With LDA, we obtain for a sheet of tantalum vanadium telluride (TaV$_3$Te$_8$) (R$\bar{3}$m) (layer number N = 1) a theoretical bandgap energy of 0.00 eV. With WC, we obtain for the (11$\bar{2}$0) surface plane of magnesium cadmium mercury telluride (MgCd$_2$HgTe$_4$) (R3m) (thickness t = 4.6 Å) (remark: doubtful: it includes the strain energy of another functional's geometry) a surface formation energy of 0.26 J/m2. With r2SCAN+rVV10, we obtain for Cu-site Ni in Au-Cu compound AuCu$_3$ (P6$_3$/mmc) (sublattice concentration 1/18) a density of states within about 0.4 eV of the Fermi energy of 0.337 states/eV per atom. Calculations on the Ru-Ir compound Ru$_9$Ir$_7$ (P3m1) with TPSS yield a density of states within about 0.4 eV of the Fermi energy of 0.928 states/eV per atom. Calculations on a neutral Rh vacancy (11-fold site) in Rh-Al compound Rh$_3$Al$_4$ (R$\bar{3}$m) (28-atom host supercell) with PBEsol+DMFT yield a largest persistent d-electron local moment in the paramagnet of 0.047 μ_B and a maximum equal-time d-shell moment of 1.118 μ_B. Calculations on the (110) surface of NbW5Mo4 (P4/mmm) (8.9 Å film) with HSE (remark: doubtful) yield a density of states within about 0.2 eV of the Fermi energy of 0.556 states/eV per atom. Calculations on Ta-site Nb in hafnium zirconium tantalum germanide (HfZrTa$_2$Ge$_2$) (I4mm) (sublattice concentration 1/10) with GGA-PBEsol yield a density of states within about 0.4 eV of the Fermi energy of 0.487 states/eV per atom. Calculations on Cu2BiO4 (I41/a) with SevenNet-0 (machine-learned potential) yield a polycrystalline shear modulus in the Voigt-Reuss-Hill approximation of 39.11 GPa, a polycrystalline Young's modulus (Hill) of 106.8 GPa, a single-crystal elastic constant C11 of 167.7 GPa, a single-crystal elastic constant C12 of 97.06 GPa, a single-crystal elastic constant C13 of 103.1 GPa and a single-crystal elastic constant C33 of 282.5 GPa. Experimentally, undoped InGaZnO4 (R-3m) has a band gap of 3.27 eV (powder, optical gap). Calculations on In-site Mg in indium gallium zinc oxide (InGaZnO$_4$) (Cmcm) (sublattice concentration 1/4) with B3LYP yield a theoretical widest gap in the density of states around E$_F$ of 2.250 eV, a theoretical highest occupied to lowest unoccupied eigenvalue gap of 0.000 eV and a maximum site-projected spin moment of 0.187 μ_B. Calculations on tungsten aluminum oxide (WAlO$_4$) (C2/m) with r2SCAN+D3(BJ) yield a theoretical widest gap in the density of states around E$_F$ of 1.407 eV and a theoretical highest occupied to lowest unoccupied eigenvalue gap of 1.407 eV. With r2SCAN+SOC, we obtain for a neutral Pd vacancy in barium lanthanum palladium arsenide (BaLaPd$_2$As$_2$) (P$\bar{3}$m1) (24-atom host supercell) a density of states within about 0.4 eV of the Fermi energy of 0.328 states/eV per atom. With r²SCAN, we obtain for the (110) surface plane of Sc-Ru-Al compound Sc$_3$Ru$_2$Al (P4/mmm) (thickness t = 6.9 Å) a density of states within about 0.2 eV of the Fermi energy of 0.780 states/eV per atom. Calculations on rhodium nickel germanide (RhNiGe) (F$\bar{4}$3m) with r²SCAN yield an a of 5.560 Å, a mass per unit volume of 9.052 g/cm^3, an average nearest-neighbour interatomic distance of 2.408 Å and a mean interatomic distance between nickel and its 4 nearest neighbouring atoms of 2.408 Å. With PET-MAD-S 1.6 (machine-learned potential), we obtain for the Y-Au-Al compound Y$_4$AuAl$_3$ (P4/mmm) a frequency of the lowest Γ-point optical mode (negative values denote imaginary frequencies) of 55.69 cm⁻¹. Calculations on the (001) surface plane of Zr$_8$CN$_2$ (C2/m) (thickness t = 14.6 Å) with r²SCAN yield an average nearest-neighbour interatomic distance of 2.229 Å, a film thickness t from the outermost nuclear positions of 12.57 Å and a minimum atomic pair distance r$_{min}$ of 2.197 Å. With mBEEF, we obtain for the (100) surface plane of In$_5$PAs$_4$ (Imm2) (thickness t = 8.5 Å) a valence band maximum below the vacuum level of 5.36 eV. With GGA-PBEsol, we obtain for Sn4Ge6SiC (Cm) a formation enthalpy of 0.24 eV/atom. With HSEsol, we obtain for NaCl-type GaTe a density of states within about 0.4 eV of the Fermi energy of 0.332 states/eV per atom. With GGA-PBEsol, we obtain for the (11$\bar{2}$0) surface plane of cesium chromium selenide (CsCrSe$_2$) (R$\bar{3}$m) (thickness t = 7.7 Å) an electron affinity of 2.88 eV. With GGA-PBEsol, we obtain for Co-site Ir (site 1 of 7) in Rh-Co compound Rh$_5$Co$_7$ (P3m1) (4.76% Ir-doped) a density of states within about 0.4 eV of the Fermi energy of 1.255 states/eV per atom, a spin polarisation near the Fermi level of -7.69 %, a total spin moment m$_s$ of the cell of 37.94 μ_B and a maximum site-projected spin moment of 1.806 μ_B. Calculations on ScInGa2Al3N7 (Cm) with r²SCAN yield a mean interatomic distance between gallium and its 4 nearest neighbouring atoms of 1.963 Å and a mean interatomic distance between indium and its 4 nearest neighbouring atoms of 2.141 Å. Calculations on the (010) surface of SrCaGa2 (Amm2) (8.5 Å film) with HSE yield a density of states within about 0.2 eV of the Fermi energy of 0.448 states/eV per atom. Calculations on the (001) surface plane of La-Pd-In compound LaPdIn$_2$ (Cmcm) (thickness t = 7.5 Å) with r²SCAN yield a surface formation energy of 1.10 J/m2. With r²SCAN, we obtain for MgZnSiO$_4$ (Cm) an a of 10.15 Å, a unit-cell parameter b of 6.002 Å, a c of 7.029 Å, a mass per unit volume of 3.878 g/cm^3, an average nearest-neighbour interatomic distance of 1.731 Å and a lattice angle β of the conventional cell of 133.4 degrees.